Simulation summary

According to PBE0@PBE, the (010) surface of Al3PAs2 [Imm2] (17.9 Å film) has a calculated band gap of 2.30 eV.

According to hybrid DFT (HSE06), a Ga dopant on an Al site (Ga_Al) (site 4 of 4) in Pt3Ni4Al7 [P4/mmm] (Ga doping level: 14.3%) has a density of states within about 0.4 eV of the Fermi level of 0.304 states/eV per atom.

At the hybrid DFT (HSE06) level, a (001)-oriented film of Au2Ga5 (slab thickness of about 10 Å, indexed in the ordered cell, Au atoms nearest the surface replaced with Ag) shows a work function of 4.23 eV.

At the hybrid DFT (HSE06) level, Mn2CrCGe [I4/mcm] shows a density of states within about 0.2 eV of the Fermi level of 0.371 states/eV per atom, a spin polarisation near the Fermi level of -40.95 % and a largest spin moment on one atom of 2.584 μB.

At the DFT (PBEsol) level, Sc4Sn2S7N [Fmm2] (dopants on nearby sites) (remark: doubtful: the average over energy may be far from the value at the Fermi level itself, and can even change the other way) shows a density of states within about 0.4 eV of the Fermi level of 0.280 states/eV per atom.

According to r2SCAN+D3(BJ), a Se dopant on a Ga site (Se_Ga) in α-Ga2O3 (1 out of 16) has a net spin moment of the cell of 1 μB and a largest spin moment on one atom of 0.312 μB.

At the MS-B86bl level, the (100) surface of Sc2InN3 [P4/nmm] (6.4 Å film) shows an electron affinity of 3.22 eV.

According to DFT (PBEsol), a neutral O vacancy (V_O) in rutile HfO2 [P42/mnm] (supercell of 24 atoms, under hafnium-rich conditions) has a defect formation energy of 1.69 eV.

According to DFT (r2SCAN), neutral antisite Te on the Ga sublattice (Te_Ga) in In3Ga2Te5 [C2/m] (supercell of 30 atoms) has a density of states within about 0.4 eV of the Fermi level of 0.405 states/eV per atom.

Measurements on MnAl2O4 (Fd-3m) find a bulk modulus of 200 GPa (single crystal, Brillouin scattering). According to DFT (PBEsol), galaxite (MnAl2O4) (remark: not the ground state; doubtful: two programs disagree under PBEsol) has a bulk modulus of 195 GPa.

At the DFT (PBEsol) level, the (110) surface of ScTi4Ir5 [P4/mmm] (film 8.3 angstroms in thickness) shows a surface energy of 2.36 J/m².

At the DFT (LDA) level, a 2D form of ZrTeHI [R3m] (1L nanosheet) (remark: doubtful: it includes the strain energy of another functional's geometry) shows an energy of formation of -1.02 eV per atom.

At the hybrid DFT (HSE06) level, a neutral Rb vacancy in Cs3RbHg2Sn2 [Pm] (32-atom cell) shows a calculated widest gap near the Fermi level of 0.523 eV, a calculated gap between filled and empty levels of 0.000 eV, a net spin moment of the cell of 1 μB and a largest spin moment on one atom of 0.105 μB.

At the DFT (PBEsol) level, the (001) surface of Pd2Cu2Sn [C2/m] (film 13.6 angstroms in thickness) shows a work function of 4.53 eV.

At the DFT (PBEsol) level, the (110) surface of Zr4NO [I41md] (film 10.7 angstroms in thickness) shows a density of states within about 0.2 eV of the Fermi level of 1.016 states/eV per atom.

According to DFT (r2SCAN), Ca2Cu3Zn [Fmmm] has a density of states within about 0.4 eV of the Fermi level of 0.432 states/eV per atom.

At the HISS level, Ti5W [Cmmm] shows a density of states within about 0.4 eV of the Fermi level of 0.703 states/eV per atom.

At the PET-OMat-S (machine-learned potential) level, a neutral Sc vacancy in Sc2MnS4 [Fd-3m] (28-atom cell, from the pure elements) (remark: not the ground state) shows a defect formation energy of 7.28 eV.

According to DFT (r2SCAN), a neutral Ca vacancy (V_Ca) in CaIn3 [P63/mmc] (supercell of 24 atoms) has a mean outward shift of the defect site's first shell of neighbours of -0.140 Å and a largest shift of a host atom of 0.158 Å.

According to hybrid DFT (HSE06), Fr2NiH2F2 [Fmmm] has a calculated band gap of 3.57 eV.

According to vdW-DF-cx, Br substituting for S in CdI2-type SiS2 [P-3m1] (1 in 36) (remark: doubtful: it includes the strain energy of another functional's geometry) has a substitution energy of 0.46 eV.

According to DFT (PBEsol), the (100) surface of Pt4Cu5 [I4/mmm] (film 11.8 angstroms in thickness) has a surface energy of 2.14 J/m².

At the vdW-DF2 level, a Br dopant on a Te site (Br_Te) in Cd5S3Te2 [Cm] (1 out of 6) (remark: doubtful: it includes the strain energy of another functional's geometry) shows a substitution energy of -0.60 eV.

According to TM, Sc6FeCoAg4 [Amm2] (remark: doubtful: it includes the strain energy of another functional's geometry) has an energy of formation of -0.18 eV per atom.